Calculated properties

MACE-MPA-0 (machine-learned potential) gives Li$_{2}$VNbO$_{6}$ in Amm2, no. 38 a bulk modulus B$_{0}$ of 61 GPa.
SevenNet-0 (machine-learned potential) predicts that ZrOSe in P4/nmm has a bulk modulus B$_{0}$ of 147 GPa.
MACE-MPA-0 (machine-learned potential) predicts that Mn$_{2}$CoNi in P4/mmm, no. 123 has a bulk modulus B$_{0}$ of 161 GPa.
SevenNet-0 (machine-learned potential) gives ordered Sn$_{0.5}$Ge$_{0.25}$Si$_{0.25}$ in Pmm2, no. 25 (remark: doubtful: it relaxed to a cell whose proportions differ from the given one's by over 8%) a bulk modulus B$_{0}$ of 48 GPa.
EAM (force field) predicts that PtCu$_{5}$ in C2/m, no. 12 has a bulk modulus B$_{0}$ of 151 GPa.
MACE-MPA-0 (machine-learned potential) gives Mg2Sb3AsO12 in Cmm2 a bulk modulus B$_{0}$ of 167 GPa.
MACE-MPA-0 (machine-learned potential) predicts that La$_{2}$CoSiO$_{6}$ in P4/mmm, no. 123 has a bulk modulus B$_{0}$ of 162 GPa.
PET-OMat-S (machine-learned potential) gives MgCo$_{4}$O$_{5}$ in I$\bar{4}$m2, no. 119 a bulk modulus B$_{0}$ of 123 GPa.
PET-OMAD-S (machine-learned potential) gives CdTiP$_{2}$ in R3m, no. 160 a bulk modulus B$_{0}$ of 42 GPa.
PET-OMat-S (machine-learned potential) predicts that Cu$_{3}$Ge in Pm$\bar{3}$m, no. 221 has a bulk modulus B$_{0}$ of 114 GPa.
PBEsol predicts that ScLuO$_{3}$ in P3m1, no. 156 has a bulk modulus B$_{0}$ of 171 GPa.
PBEsol predicts that Cr2In in I4/mmm has a bulk modulus B$_{0}$ of 177 GPa.
SevenNet-l3i5 (machine-learned potential) gives Hf$_{3}$Zr$_{3}$AlPb in R$\bar{3}$, no. 148 a bulk modulus B$_{0}$ of 101 GPa.
SevenNet-0 (machine-learned potential) gives SnSi$_{5}$C$_{6}$ in P3m1, no. 156 a bulk modulus B$_{0}$ of 186 GPa.
PET-OMat-S+D3(BJ) (machine-learned potential) gives Bi$_{4}$Sb$_{2}$Te$_{9}$ in C2/m, no. 12 a bulk modulus B$_{0}$ of 37 GPa.
GFN1-xTB (tight binding) gives Ga7N2P3As2 in Cm a bulk modulus B$_{0}$ of 69 GPa.
PBE predicts that B$_{2}$NP in R3m, no. 160 has a bulk modulus B$_{0}$ of 213 GPa.
MACE-MPA-0+D3(BJ) (machine-learned potential) predicts that NaHTeO4 in P21/c has a bulk modulus B$_{0}$ of 16 GPa.
SevenNet-0 (machine-learned potential) gives Na$_{2}$CuSi$_{2}$O$_{6}$ in P2$_{1}$/c, no. 14 a bulk modulus B$_{0}$ of 40 GPa.
PBE gives Li$_{2}$AgF$_{3}$ in P6$_{3}$/mcm, no. 193 a bulk modulus B$_{0}$ of 57 GPa.
PET-OMAD-S (machine-learned potential) gives W$_{2}$MoO$_{9}$ in Cmmm, no. 65 a bulk modulus B$_{0}$ of 173 GPa.
r2SCAN+rVV10 gives ordered In$_{0.5}$Ga$_{0.5}$Sb in P3m1, no. 156 a bulk modulus B$_{0}$ of 49 GPa.
r2SCAN gives ordered Si$_{0.5}$Ge$_{0.5}$ in R$\bar{3}$m, no. 166 (on the lattice of SiSn) a bulk modulus B$_{0}$ of 21 GPa.
SevenNet-l3i5 (machine-learned potential) predicts that VMoCo$_{2}$Si$_{2}$ in P$\bar{4}$m2, no. 115 has a bulk modulus B$_{0}$ of 192 GPa.
SevenNet-l3i5 (machine-learned potential) gives RuCoNiAl$_{6}$ in P3m1, no. 156 a bulk modulus B$_{0}$ of 102 GPa.
r2SCAN gives wurtzite AlAs a bulk modulus B$_{0}$ of 76 GPa. In experiments on AlAs (F-43m), the bulk modulus is 74 GPa (X-ray diffraction in a diamond anvil cell).
PET-OMat-S (machine-learned potential) gives HgAg$_{6}$Cl$_{8}$ in Fm$\bar{3}$m, no. 225 a bulk modulus B$_{0}$ of 35 GPa.
PET-MAD-S 1.6 (machine-learned potential) gives ScPb$_{2}$VO$_{6}$ in Amm2, no. 38 a bulk modulus B$_{0}$ of 83 GPa.
MACE-MPA-0 (machine-learned potential) predicts that AgPt2YO4 in I4/mmm has a bulk modulus B$_{0}$ of 171 GPa.
GFN1-xTB (tight binding) gives Ga3PAs2 in Imm2 a bulk modulus B$_{0}$ of 60 GPa.
PBE predicts that Sc$_{2}$LuAlO$_{6}$ in R3, no. 146 has a bulk modulus B$_{0}$ of 177 GPa.
rigid-ion Morse (force field) predicts that Sr$_{3}$ZrTiO$_{7}$ in I4mm, no. 107 has a bulk modulus B$_{0}$ of 135 GPa.